trigonal Ga4Al2P3As3 (P3m1); r2SCAN; computed maximum bandgap in the neighbourhood of the Fermi energy: 1.244 eV; computed E_gap (HOMO-LUMO): 1.244 eV
rhombohedral Sr2NCl (R-3m), neutral strontium vacancy defect (Vac_Sr), under +1% of biaxial strain in the (0001) plane, 28-atom cell; HSE06@PBE; computed maximum bandgap in the neighbourhood of the Fermi energy: 1.984 eV; computed E_gap (HOMO-LUMO): 0.842 eV; net μ_spin per cell: 2 μB; largest on-site spin moment: 0.185 μB
Mg2Cd2ZnHgTe6 (C2), In substituting for Cd (site 2 of 2), 16.7% In; RPBE; computed maximum bandgap in the neighbourhood of the Fermi energy: 0.877 eV; computed E_gap (HOMO-LUMO): 0.000 eV
GaAl2PAs2 (P3m1), Ge substituting for As (next to 4 Al), 1 in 8; MS2; computed maximum bandgap in the neighbourhood of the Fermi energy: 1.254 eV; computed E_gap (HOMO-LUMO): 0.000 eV
tetragonal CaO (I4/mmm), under +3% of biaxial strain in the (001) plane; PBEsol; computed maximum bandgap in the neighbourhood of the Fermi energy: 3.390 eV; computed E_gap (HOMO-LUMO): 3.390 eV; vs observed: unstrained CaO (Fm-3m): band gap = 6.9 eV (direct, from optical data)
CuAu-ordered GaAlN2 (P-4m2); PBE; computed maximum bandgap in the neighbourhood of the Fermi energy: 2.655 eV; computed E_gap (HOMO-LUMO): 2.655 eV
InGaAlAs3 (Pmm2); r2SCAN; computed maximum bandgap in the neighbourhood of the Fermi energy: 1.184 eV; computed E_gap (HOMO-LUMO): 1.184 eV
alpha-V2O5, tin at the vanadium position (Sn_V), 12.5% Sn; HSE06 (remark: doubtful); computed maximum bandgap in the neighbourhood of the Fermi energy: 2.890 eV; vs observed: undoped V2O5 (Pmmn): band gap = 2.3 eV
tetragonal SnSi7 (P-4m2), gallium at the silicon position (Ga_Si) (site 2 of 4), 1 in 28; mBJ; computed maximum bandgap in the neighbourhood of the Fermi energy: 0.737 eV; computed E_gap (HOMO-LUMO): 0.000 eV
trigonal Mg6S2Se3Te (P3m1); r2SCAN; computed maximum bandgap in the neighbourhood of the Fermi energy: 2.039 eV; computed E_gap (HOMO-LUMO): 2.039 eV
tetragonal Li2CaSiO4 (I-42m), germanium at the silicon position (Ge_Si), 1 in 4; r2SCAN+SOC; computed maximum bandgap in the neighbourhood of the Fermi energy: 5.776 eV; computed E_gap (HOMO-LUMO): 5.776 eV
tetragonal GeSi2N4 (I-42d); LDA (VWN); computed maximum bandgap in the neighbourhood of the Fermi energy: 3.057 eV; computed E_gap (HOMO-LUMO): 3.057 eV
monoclinic Ge7Si3 (Cm), boron at the silicon position (B_Si) (site 2 of 3), 1 in 9; GFN1-xTB (tight binding); computed maximum bandgap in the neighbourhood of the Fermi energy: 0.277 eV; computed E_gap (HOMO-LUMO): 0.000 eV
cochromite (CoCr2O4), neutral chromium-on-cobalt antisite (Cr_Co), 28-atom cell; HSE06; computed maximum bandgap in the neighbourhood of the Fermi energy: 1.885 eV; computed E_gap (HOMO-LUMO): 1.885 eV; net μ_spin per cell: 36.99 μB; largest on-site spin moment: 3.595 μB; vs observed: undoped CoCr2O4 (Fd-3m): band gap = 2.5 eV (single crystal, 10 K, optical conductivity onset from reflectivity)
CoAl2O4 spinel, neutral cobalt-on-aluminum antisite (Co_Al), 28-atom cell; PBE; computed maximum bandgap in the neighbourhood of the Fermi energy: 0.612 eV; computed E_gap (HOMO-LUMO): 0.612 eV; vs observed: CoAl2O4 (Fd-3m): band gap = 3.9 eV (powder, nanostructure, diffuse reflectance)
WMo2S3Se3 (Cm), Sb substituting for Se (next to 3 Mo), 1 in 9; GFN1-xTB (tight binding); computed maximum bandgap in the neighbourhood of the Fermi energy: 0.882 eV; computed E_gap (HOMO-LUMO): 0.000 eV
MoSSe (P-6m2); r2SCAN+rVV10; computed maximum bandgap in the neighbourhood of the Fermi energy: 0.736 eV; computed E_gap (HOMO-LUMO): 0.736 eV; vs observed: MoSSe (P3m1): optical gap = 1.78 eV (film, 1 layer, 0 K, photoluminescence of the neutral exciton)
cubic CdSe (F-43m); HSE06+D3(BJ); computed maximum bandgap in the neighbourhood of the Fermi energy: 1.656 eV; computed E_gap (HOMO-LUMO): 1.656 eV; vs observed: band gap = 1.71 eV (zinc blende)
monoclinic GaAl3O6 (Cm), neutral oxygen vacancy defect (Vac_O) (site 2 of 6), 30-atom cell; HSE06@PBE; computed maximum bandgap in the neighbourhood of the Fermi energy: 4.152 eV; computed E_gap (HOMO-LUMO): 4.152 eV; vs observed: GaAl3O6 (alloy, R-3c): band gap = 7.88 eV (film, XPS energy-loss onset)
trigonal InGa3Se3S (P3m1); HSE06@PBE; computed maximum bandgap in the neighbourhood of the Fermi energy: 1.470 eV; computed E_gap (HOMO-LUMO): 1.470 eV
MgO; LDA; computed maximum bandgap in the neighbourhood of the Fermi energy: 4.795 eV; computed E_gap (HOMO-LUMO): 4.795 eV; vs observed: band gap = 7.8 eV (direct)
monoclinic In7AlN8 (Pm), yttrium at the indium position (Y_In) (site 2 of 7), 1 in 14; RPBE; computed maximum bandgap in the neighbourhood of the Fermi energy: 0.223 eV; computed E_gap (HOMO-LUMO): 0.223 eV
rhombohedral MgCdSTe (R3m), copper at the cadmium position (Cu_Cd), 1 in 7; PBEsol; computed maximum bandgap in the neighbourhood of the Fermi energy: 0.560 eV; computed E_gap (HOMO-LUMO): 0.000 eV
hexagonal La4MgOS6 (P63mc); PBE0+D3(BJ); computed maximum bandgap in the neighbourhood of the Fermi energy: 4.571 eV; computed E_gap (HOMO-LUMO): 4.571 eV
trigonal Ga5AlAs6 (P3m1); r2SCAN+rVV10; computed maximum bandgap in the neighbourhood of the Fermi energy: 1.026 eV; computed E_gap (HOMO-LUMO): 1.026 eV
CaH2O2, isolated sheet; HSE06@PBE; computed maximum bandgap in the neighbourhood of the Fermi energy: 5.367 eV; computed E_gap (HOMO-LUMO): 5.367 eV
Mg4ZnO5 (C2/m), Cl substituting for O (next to 4 Mg and 2 Zn), 1 in 15; PBE+D4; computed maximum bandgap in the neighbourhood of the Fermi energy: 2.886 eV; computed E_gap (HOMO-LUMO): 0.000 eV
monoclinic Mg2Zn3O5 (Cm); LDA; computed maximum bandgap in the neighbourhood of the Fermi energy: 1.623 eV; computed E_gap (HOMO-LUMO): 1.623 eV; vs observed: Zn0.6Mg0.4O (alloy, wurtzite, P63mc): optical gap = 4.35 eV (film, 298 K, approximate, excitonic absorption edge, barrier layers, optical transmittance)
trigonal MgCdHgS3 (P3m1), neutral sulfur vacancy defect (Vac_S) (next to 1 Cd and 3 Mg), 24-atom cell; HSE06@PBE; computed maximum bandgap in the neighbourhood of the Fermi energy: 1.680 eV; computed E_gap (HOMO-LUMO): 1.680 eV
trigonal InAl2P2As (P3m1); PBE; computed maximum bandgap in the neighbourhood of the Fermi energy: 1.401 eV; computed E_gap (HOMO-LUMO): 1.401 eV
H2CdO2, sheet; HSE06; computed maximum bandgap in the neighbourhood of the Fermi energy: 3.732 eV; computed E_gap (HOMO-LUMO): 3.732 eV
rhombohedral ScGaN2 (R-3m); HSE06; computed maximum bandgap in the neighbourhood of the Fermi energy: 2.647 eV; computed E_gap (HOMO-LUMO): 2.647 eV